Simulation summary

When trigonal SrCrF6 (P312) (in the SrMoF6 lattice) is calculated with HSE06, the computed electronic band gap is 3.2 eV. When TiP-type ZrAs (P63/mmc) (at 5 gigapascals) is calculated with HSE06, the computed electronic band gap is 0.0 eV. Experimentally, ZrAs (P63/mmc) at ambient pressure has a band gap of 0 eV (metallic, no gap). When Cu3Au-type TiPt3 (-1% [111] uniaxial strain) is calculated with r2SCAN, the computed electronic band gap is 0.0 eV. When Hf3Si2 (P4/mbm) (+1% biaxial strain in the (001) plane) is calculated with HSE06, the computed electronic band gap is 0.0 eV. When trigonal PtPbBiO6 (P312) is calculated with HSE06, the computed electronic band gap is 0.0 eV. When MgTe (P3m1) is calculated with GW (G0W0 from PBE), the computed electronic band gap is 3.6 eV. As measured, MgTe (F-43m) has a band gap of 3.67 eV (2 K). When InGa3P3As (Amm2) (-1% uniaxial strain along [001]) is calculated with HSE06, the computed electronic band gap is 1.8 eV. We ran HSE06 on rhombohedral MgBeZn2Se4 (R3m) and found that its computed electronic band gap is 2.9 eV. When cubic IrRhZnGa (F-43m) (+3% biaxial strain in (110), no Poisson relaxation) is calculated with HSE06, the computed electronic band gap is 0.0 eV. When tetragonal LiCdPTe4 (I-4) is calculated with WC, the computed electronic band gap is 0.7 eV. We ran HSE06 on monoclinic BeZn3Te3S (Cm) and found that its computed electronic band gap is 2.5 eV. When Mg6LaTi (P4/mmm) is calculated with HISS (remark: not the ground state), the computed electronic band gap is 0.0 eV. When monoclinic AlNbO4 (P2/c) is calculated with HSE06, the computed electronic band gap is 4.8 eV. We ran HSE06 on rhombohedral BaB2TiO6 (R-3) (in the BaB2HfO6 lattice) and found that its computed electronic band gap is 3.9 eV. When orthorhombic V2W3C5 (Amm2) is calculated with PBEsol, the computed electronic band gap is 0.0 eV. When tetragonal B2PAs (I-42d) (+1.6% biaxial strain in (100), no Poisson relaxation) is calculated with HSE06, the computed electronic band gap is 1.7 eV.